Calculated properties

GGA-PBE run on InGaS3 [R-3], +1.5% uniaxial strain along [0001], other dimensions held (remark: doubtful: the gap is so narrow that the bands may be crossed or inverted) finished: calculated smallest direct gap = 0.308 eV; vs experiment: unstrained InGaS3 (P61): band gap 2.73 eV (imaging spectroscopic ellipsometry)
PBE0@PBE run on Bi2Sb2Se3Te3 [Pm] finished: calculated smallest direct gap = 0.739 eV
revPBE run on PbSnO2, two-dimensional (2D) nanosheet, +0.75% uniaxial strain along the shortest lattice vector finished: calculated smallest direct gap = 2.375 eV
mBJ run on Sr3O2S [P-3m1] finished: calculated smallest direct gap = 4.176 eV